{"compound": "TiGa2O2", "space_group": "#10", "method": "r²SCAN", "calculated band gap [eV]": 0.00}
{"compound": "Sc2Mn2Sr3As2O5", "space_group": "#139", "method": "HSE", "calculated band gap [eV]": 1.79}
{"compound": "Cu5Ir3", "space_group": "#194", "method": "r²SCAN", "calculated band gap [eV]": 0.00}
{"compound": "MnTi6Ge", "space_group": "#210", "method": "r²SCAN", "calculated band gap [eV]": 0.00}
{"compound": "Mn2Nb4Ge", "space_group": "#191", "method": "r²SCAN", "calculated band gap [eV]": 0.00}
{"compound": "Tc4MoLa5LiKO18", "space_group": "#7", "method": "HSE", "calculated band gap [eV]": 1.76}
{"compound": "FeMn2Ti3N", "space_group": "#216", "method": "r²SCAN", "calculated band gap [eV]": 0.00}
{"compound": "spinel zinc cobaltite", "system": "spin polarization neglected", "method": "HSE", "calculated band gap [eV]": 4.03, "measured": "ZnCo2O4 (Fd-3m): band gap = 1.3 eV (film, x-ray photoemission and absorption with optical spectroscopy)"}